formula, space group, case, functional, remark, calculated electronic band gap [eV], experimental value
LuTlSe2, "R-3m, No. 166", -, PBEsol+SOC, -, 0.83, -
rock salt ZrN, -, -, revPBE, -, 0.00, "band gap = 0 eV (NaCl type, a metal, no gap)"
marcasite-type OsP2, -, -, B3PW91, -, 1.90, "band gap = 1.2 eV (powder, 300 K, optical reflectance)"
ordered In0.5Al0.5P0.5As0.5, "Pmm2, No. 25", "(001) biaxial strain, ε = -1.5%", HSE06@PBE, -, 1.65, -
AlSb, -, -, PBEsol, -, 1.13, "band gap = 1.63 eV (300 K, bulk)"
FeAs2, "Pnnm, No. 58", [100] axis strained uniaxially by -3%, GW (G₀W₀@PBEsol), -, 0.44, "unstrained FeAs2 (marcasite/loellingite type, Pnnm): band gap = 0.22 eV (thermal gap, from slope Eg/2kT, intrinsic above 170 K, resistivity vs temperature)"
TaVCN, "P3m1, No. 156", constrained to the TaNbCN lattice, PW91, -, 0.00, -
B2 CoAl, -, "-1.5% biaxial strain parallel to (001), zero out-of-plane strain", WC, -, 0.00, "unstrained CoAl (Pm-3m): band gap = 0 eV (metallic, no gap)"
2H-LiNbS2, -, under an applied pressure of 12 GPa, GW (G₀W₀@PBE), -, 1.04, -
wurtzite CdTe, P63mc, -, HSE06, -, 1.60, "CdTe (wurtzite, P63mc): band gap = 1.53 eV (nanostructure, micro-photoluminescence)"
rock salt BaS, "Fm-3m, No. 225", -, HSE06@PBE, -, 3.00, "band gap = 3.81 eV (NaCl structure, 2 K, indirect, X-Gamma)"
SrGaGeH, "P3m1, No. 156", "(0001) biaxial strain, ε = +0.5%", HSE06@PBE, "doubtful: the step to a band edge, which was taken from another method's bands, may not hold here", 0.97, -
wurtzite SiC, -, -, GW (G₀W₀@PBE), -, 3.13, band gap = 3.3 eV (2H)
ZnSe, -, "(001) biaxial strain, ε = +0.75%", PBEsol, -, 1.18, unstrained ZnSe (F-43m): band gap = 2.7 eV (bulk)
AlAs, -, -, GW (G₀W₀@LDA), -, 1.90, band gap = 2.16 eV
rock salt PbSe, -, under an applied pressure of 2 GPa, HSE06, -, 0.61, "PbSe (rocksalt, Fm-3m) at ambient pressure: band gap = 0.26 eV (direct)"